Simulation summary

PBEsol predicts that Ta3CN2 in Amm2, orthorhombic has a volume of 11.5 Å³ per atom.
PET-OMat-S (machine-learned potential) predicts that Y3SeP2 in Immm has a volume of 23.2 Å³ per atom.
PBEsol predicts that Ta3P5 in Cmcm (-1.5% biaxial strain in the (010) plane) (remark: doubtful: this method may have relaxed the cell to another structure than the given one) has a volume of 16.9 Å³ per atom.
r2SCAN predicts that LiF in P63/mmc has a volume of 9.2 Å³ per atom. In the lab, LiF (Fm-3m) shows a volume of 8.17 Å³/atom (diffraction).
LDA predicts that CaTlInBr2Cl2 in Cm, monoclinic (remark: doubtful: it relaxed to a cell whose proportions differ from the given one's by over 8%) has a volume of 27.4 Å³ per atom.
revTPSS predicts that ordered Si0.5Ge0.5 in P63mc, hexagonal (+0.5% biaxial strain in the (10-10) plane) has a volume of 21.7 Å³ per atom.
PET-OMat-S (machine-learned potential) predicts that Y4AsN3 in Pm-3m, cubic has a volume of 17.5 Å³ per atom.
PBEsol predicts that Yb4Sb2O in I4/mmm, tetragonal has a volume of 23.7 Å³ per atom.